With DFT-LDA, we obtain for the (10-10) surface of Cs2ZrF6 (P-3m1) (16.1 Å film) a VBM depth below vacuum of 7.62 eV.

Calculations on the (110) surface of Pb6S5Se (P2/m) (3.7 Å film) with DFT (PBE) yield a VBM depth below vacuum of 4.36 eV.

With HSE06 hybrid DFT, we obtain for the (110) surface of chalcopyrite CuInSe2 (I-42d) (6.1 Å film) a VBM depth below vacuum of 5.84 eV. Measurements on CuInSe2 (I-42d) find an ionisation energy of 5.65 eV (single crystal, (011) face, photoelectron spectroscopy).

Calculations on the (11-20) surface of InGaAlAs3 (P3m1) (6.2 Å film) with PBEsol+D3 yield a VBM depth below vacuum of 5.17 eV.

Calculations on a 2D form of GeP (germanium phosphide) with revPBE yield a VBM depth below vacuum of 5.57 eV.

Calculations on the (10-10) facet of CrF3 (chromium trifluoride) (R-3c) (5.7 Å film) with r2SCAN meta-GGA yield a VBM depth below vacuum of 7.00 eV.

With PBE+D3(BJ), we obtain for a 2D form of Nb2O5 (niobium(V) oxide) (P2_1/m) (2 layers) a VBM depth below vacuum of 9.26 eV. Experimentally, Nb2O5 (phase not stated) has an ionisation energy of 7.79 eV.

With HSE06 hybrid DFT, we obtain for a hexagonal sodium bismuthide(0001) slab (P6_3/mmc) (4.8 Å film) a VBM depth below vacuum of 2.97 eV.